| Crystal | Space group | System | Functional | Remark | Calculated E$_g$ [eV] | experimental value |
|---|---|---|---|---|---|---|
| CdHg4SSe4 | I-4m2 | (100) surface, 4.3 Å film | LDA | - | 1.22 | - |
| ZrAgAl | - | thin film exposing the (001) face, thickness t ≈ 11 Å (ordered-cell indices), Hg substitution at the outermost Ag sites | optB86b-vdW | - | 0.00 | - |
| Zn$_4$Te$_3$Se | R$\bar{3}$m | - | PBEsol+D3 | - | 0.71 | - |
| Hf4VN4 | I4/m | (110) surface, 19.5 Å film | HSE06 | - | 0.00 | - |
| La$_3$RhAl$_3$Sn$_2$ | P$\bar{6}$2m | (10$\bar{1}$0) surface plane, 19.3 Å thick | HSE06 | - | 0.00 | - |
| Hf$_2$TiO$_6$ | P4$_2$/mnm | (001) surface plane, 9.4 Å thick | HISS | - | 5.20 | - |
| RuNi4Al5 | P4/mmm | (110) surface, 6.2 Å film | r²SCAN | - | 0.00 | - |
| LiSrP | P6$_3$/mmc | - | GW (G₀W₀@r2SCAN) | - | 2.33 | - |
| CsUAuTe$_3$ | Cmcm | (110) surface plane, 12.5 Å thick | r²SCAN | - | 0.58 | - |
| Ti$_2$V$_3$Si$_4$ | P2$_1$/c | (010) surface plane, 12.8 Å thick | HISS | - | 0.00 | - |
| AuAg$_8$ | I4/mmm | (100) surface plane, 4.3 Å thick | HSE06 | - | 0.00 | - |
| CrAs$_2$ | C2/m | (100) surface plane, 7.6 Å thick | PBEsol | - | 0.00 | - |
| BaMg$_2$Au | - | thin film exposing the (001) face, thickness t ≈ 13 Å (ordered-cell indices), In substitution at the outermost Mg sites | r²SCAN | - | 0.00 | - |
| Sc$_6$As$_2$S | C2/m | (010) surface plane, 5.6 Å thick | HSE06 | - | 0.00 | - |
| AgSnBi | R$\bar{3}$m | (11$\bar{2}$0) surface plane, 4.5 Å thick | r²SCAN | - | 0.00 | - |
| Ru$_3$Ir | Imm2 | (100) surface plane, 6.8 Å thick | r²SCAN | - | 0.00 | - |
| SrRu2O6 | P63/mcm | (10-11) surface, 4.1 Å film | HSE06 | - | 0.69 | bulk SrRu2O6 (P-31m): band gap = 0.4 eV (single crystal, 10 K, Ru L3 RIXS) |
| Cr$_2$Mn | - | thin film exposing the (0001) face, film thickness ~12 Å, {111}-oriented with respect to the parent cubic axes | HISS | - | 0.00 | - |
| SrInAlTe4 | P4/nbm | (100) surface, 4.1 Å film | HSE06 | - | 2.49 | - |
| SrNiSn$_3$ | I4mm | - | OFR2 | - | 0.00 | band gap = 0 eV (a metal, no gap) |
| Hf$_2$ZnSi | P2$_1$/m | (010) surface plane, 9.2 Å thick | HSE06 | - | 0.00 | - |
| MnPt$_6$Zn$_5$ | Cmmm | (010) surface plane, 6.0 Å thick | r²SCAN | not the ground state | 0.00 | - |
| CsSr2O6I | R3 | - | LDA | - | 2.43 | - |
| Ga$_5$AlP$_2$As$_4$ | Cm | - | AM05 | - | 1.06 | - |